Simulation summary

Within r²SCAN+rVV10, the (100) surface of Ge2Si in Imma (7.9 Å film, hydrogen-capped) is found to have an IP of 4.6 eV.
Within PBE+D3(BJ), BiSbSe2Te in R3m is found to have a unit-cell edge length a of 4.171 angstrom, a cell parameter along the c axis of 28.77 angstrom, a ρ_calc of 7.082 g/cc, a mean NN distance of 2.907 angstrom and an avg. interlayer spacing of 9.589 angstrom. As measured, it has a = 4.16, c = 29.41 Å (powder XRD of crushed crystals).
The (11-20) facet of germanium(II) sulfide in R3m (22.6 Å film) was studied in BLYP, where its CBM depth below vacuum equals 3.7 eV. In experiments on GeS (Pnma), the electron affinity is 4.11 eV (photoemission ionisation energy minus band gap).
Within DFT-PBE, a film, in (110) orientation, of iron rhodium (about 11 Å thick, with In for the outermost Fe) is found to have a mean NN distance of 2.575 angstrom, a thickness between the outermost atoms of 9.571 angstrom and a shortest interatomic distance between a substituted site and the remainder of the film of 2.685 angstrom.
Within DFT-r2SCAN, Al substituting for Cd in HCdOCl in P63mc (1 in 8) (remark: doubtful: it includes the strain energy of another functional's geometry) is found to have a substitution energy of -1.3 eV.
The (110) facet of rutile-type tungsten(IV) oxide (3.5 Å film) was studied in DFT-r2SCAN, where its density of states within about 0.2 eV of the Fermi energy equals 0.509 states/eV per atom.
The (11-20) facet of MgRuN2 (magnesium ruthenium nitride) in R3m (9.8 Å film) was studied in DFT-PBEsol, where its CBM depth below vacuum equals 3.6 eV.
Within DFT-PBEsol, the (001) facet of rock-salt hafnium(III) nitride (11.3 Å film) is found to have a density of states within about 0.2 eV of the Fermi energy of 0.321 states/eV per atom.
Within PBE0+D3(BJ)-ATM, ordered Sr0.5Ca0.5TiO3 in I-42m is found to have a calculated width of the largest electronic gap close to EF of 4.495 eV and a calculated electronic gap between occupied and empty levels of 4.495 eV.
The (010) facet of ordered Ga0.25Al0.75P0.25As0.75 in Cm (4.0 Å film) was studied in HSE06@PBE, where its IP equals 6.1 eV.
Within DFT (LDA), the (10-10) surface of Na2MgPb in P63/mmc (4.5 Å film) is found to have an IP of 2.5 eV.
The (110) surface of zinc-blende AlAs in F-43m (4.1 Å film) was studied in LAK (remark: doubtful: it includes the strain energy of another functional's geometry), where its surface energy σ equals 0.7 J m⁻².